formula & space group & system & method & result & expt. \\
\hline
rhombohedral Al$_2$NP & R3m & -1% biaxial strain in the (11-20) plane & PBEsol & lattice constant a 3.427 Å; lattice constant c 17.27 Å; density 2.782 g/cm³; mean distance to the nearest neighbour 2.015 Å; shortest distance from Al to its first shell of neighbours 1.892 Å; longest distance from Al to its first shell of neighbours 2.057 Å & - \\
tetragonal CsAgO & I4/mmm & -1% biaxial strain in the (001) plane & PBE & lattice constant a 10.31 Å; lattice constant c 6.344 Å; density 5.055 g/cm³; mean distance to the nearest neighbour 2.379 Å; shortest distance from O to its first shell of neighbours 2.068 Å; longest distance from O to its first shell of neighbours 2.068 Å & unstrained CsAgO (I4/mmm): a = 10.243, c = 6.168 Å; unstrained CsAgO (KAgO type, I-4): density = 5.1 g/cm³ (directly measured density) \\
orthorhombic FeIn$_2$O$_4$ & Imma & - & PBE+U & lattice constant a 6.300 Å; lattice constant b 6.503 Å; lattice constant c 9.112 Å & - \\
hexagonal HfTa$_2$NbN$_4$ & P$\bar{6}$m2 & +2.4% biaxial strain in the (0001) plane & PBEsol & lattice constant a 3.053 Å; lattice constant c 10.91 Å; density 12.99 g/cm³; mean distance to the nearest neighbour 2.217 Å; shortest distance from N to its first shell of neighbours 2.199 Å; longest distance from N to its first shell of neighbours 2.258 Å & - \\